DFT results

Within LDA, ordered Sn0.0625Ge0.0625Si0.875 (P-42m, no. 111) is found to have a calculated band gap of 0.42 eV.

TiSiC2 (P63mc, no. 186) was studied in MACE-MPA-0 (machine-learned potential), where its energy of formation equals -0.12 eV/atom.

Within PBE, Zn2As2O7 (C2/m, no. 12) (under biaxial strain of +0.5% in the (100) plane) is found to have a volume of 12.6 Å³/atom. Experiment gives unstrained Zn2As2O7 (C2/c) a volume of 12.13 Å³/atom (240 K, diffraction).

Within r2SCAN, LaCrTeO6 (P-31c) is found to have a largest spin moment on one atom of 2.827 μB.

NbWCo6 (P-6m2) (-1.2% biaxial strain in the (0001) plane) was studied in PBEsol, where its lattice constant a equals 5.006 Å, its lattice constant c equals 4.094 Å, its density equals 11.78 g/cm³, its mean distance to the nearest neighbour equals 2.426 Å, its shortest distance from Nb to its first shell of neighbours equals 2.503 Å and its longest distance from Nb to its first shell of neighbours equals 2.547 Å.

zinc-blende InP (F-43m) was studied in PET-OMAD-S (machine-learned potential), where its Vickers hardness (empirical estimate) equals 4.773 GPa, its longitudinal speed of sound in a polycrystal equals 4.709 km/s, its transverse speed of sound in a polycrystal equals 2.577 km/s and its elastic Debye temperature equals 290.9 K. Experimentally, InP (F-43m) has a microindentation hardness of 4.3 GPa (300 K), a longitudinal speed of sound of 5.13 km/s, a transverse speed of sound of 3.1 km/s and a Debye temperature of 420 K (zincblende, 273 K, calorimetric).

V4C (Pm-3m, no. 221) was studied in PBE, where its density of states within about 0.2 eV of the Fermi level equals 1.274 states/eV per atom.

An atomically thin sheet of HAlO2 (in-plane uniaxial ε = +1.2%, ⊥ shortest lattice translation) was studied in revPBE, where its mean electron mass equals 0.55 m_e.

Al4NPAs2 (Cm) (-3% biaxial strain in the (001) plane) was studied in PBEsol, where its volume equals 17.9 Å³/atom.

InCuS (Cmme) was studied in PBE, where its volume equals 28.7 Å³/atom.

ordered Ga0.25In0.25Al0.5N (P4/mmm, no. 123) (under an applied pressure of 4 GPa) was studied in AM05, where its calculated smallest direct gap equals 2.402 eV.

Within LDA, Sn2SeTe (Cm) (+1.5% uniaxial strain along [001]) is found to have a calculated band gap of 0.00 eV.

Within r2SCAN, ordered Cs0.5Rb0.5 (P4/mmm, no. 123) (under biaxial strain of +2% in the (100) plane) is found to have a density of states within about 0.2 eV of the Fermi level of 0.890 states/eV per atom and a mean Fermi velocity of 5.104 10⁵ m/s.

An atomically thin sheet of HfSeO (+0.5% equibiaxial in-plane strain) was studied in PBE (remark: doubtful), where its ionization energy equals 3.75 eV.

CoNiCuAl3 (Pm, no. 6) ((010) plane strained biaxially by -2.25%, remaining dimensions unchanged) was studied in PBEsol, where its density of states within about 0.4 eV of the Fermi level equals 0.416 states/eV per atom, its spin polarisation near the Fermi level equals -4.10 %, its largest spin moment on one atom equals 0.325 μB and its mean in-plane stress, positive in tension equals -8.788 GPa.

ordered Cd0.2Mg0.8S0.8Te0.2 (R3m, no. 160) was studied in PET-OMat-S (machine-learned potential), where its elastic constant C44 equals 14.44 GPa and its Poisson's ratio (Hill average) equals 0.348.

Within PBE, MnFePtAl (F-43m, no. 216) (remark: doubtful: it includes the strain energy of another functional's geometry) is found to have an energy of formation of -0.39 eV/atom.

Within PBE+D3, K5NBr2 (P4/mmm) (at 2 GPa) (remark: doubtful) is found to have a density of states within about 0.2 eV of the Fermi level of 0.134 states/eV per atom.

NiCu4Zn5 (P4/mmm, no. 123) (under biaxial strain of +0.8% in the (001) plane) was studied in PET-OMat-S (machine-learned potential), where its energy relative to the unstrained cell equals 0.239 meV/atom and its mean in-plane stress, positive in tension equals 0.322 GPa.

Within PBEsol, Y3ReB7 (Cmcm) (-2.4% biaxial strain in the (001) plane) is found to have a lattice constant a of 3.417 Å, a lattice constant b of 15.31 Å, a lattice constant c of 9.416 Å, a density of 7.127 g/cm³, a mean distance to the nearest neighbour of 2.056 Å and a shortest distance from B to its first shell of neighbours of 1.775 Å. In experiments on Y3ReB7 (Cmcm), a = 3.525, b = 15.8, c = 9.366 Å (diffraction, on the paper's own axes).

Within PBEsol, Fe3Co4PtPd4 (Pmm2, no. 25) (under biaxial strain of -1.5% in the (010) plane) is found to have a density of states within about 0.4 eV of the Fermi level of 0.850 states/eV per atom, a spin polarisation near the Fermi level of -53.73 %, a largest spin moment on one atom of 2.963 μB, an energy relative to the unstrained cell of 5.209 meV/atom and a mean in-plane stress, positive in tension of -4.439 GPa.

Within PW91, w-BN (P63mc, no. 186) (+0.5% axial strain in the [0001] direction) is found to have a calculated band gap of 5.22 eV. In experiments on unstrained BN (h-BN, P63/mmc), the band gap is 6.1 eV.

Within MACE-MPA-0 (machine-learned potential), Ba3LaTaAl3O12 (Amm2) is found to have an energy of formation of -3.07 eV/atom.

HfSnO4 (F-43m, no. 216) was studied in PBEsol, where its calculated band gap equals 3.70 eV.

Within PET-OMat-S (machine-learned potential), GaB3P4 (P-43m, no. 215) is found to have a bulk modulus of 128 GPa.

Within r2SCAN+D3(BJ), SnSe2 (Ibam, no. 72) (+1.5% strain along [100], no Poisson relaxation) is found to have a mean distance to the nearest neighbour of 2.553 Å, a shortest distance from Se to its first shell of neighbours of 2.553 Å and a longest distance from Se to its first shell of neighbours of 2.553 Å.

Within revPBE, PbVO4 (I41/amd, no. 141) (remark: doubtful: it includes the strain energy of another functional's geometry) is found to have an energy of formation of -1.55 eV/atom.

An atomically thin sheet of NbMoSe2Te2 (-1.5% equibiaxial in-plane strain) was studied in r2SCAN+rVV10, where its density of states within about 0.2 eV of the Fermi level equals 0.423 states/eV per atom.

Within optB86b-vdW, MoVS4 (P-3m1) is found to have a net moment of 0.12 μB/atom.

LaZn (Pm-3m) was studied in PBEsol, where its elastic constant C44 equals 39.25 GPa, its Poisson's ratio (Hill average) equals 0.284, its longitudinal speed of sound in a polycrystal equals 3.628 km/s, its transverse speed of sound in a polycrystal equals 1.994 km/s and its elastic Debye temperature equals 225.9 K.

HfZrCN (R3m) was studied in PBE, where its energy of formation equals -1.42 eV/atom.

Cu2PbO2 (C2/c, no. 15) (shear strain of +6.75% between the [100] and [010] directions) was studied in PW91, where its calculated band gap equals 0.66 eV. When unstrained Cu2PbO2 (C2/c) is measured, the band gap is 1.7 eV (powder, optical measurement).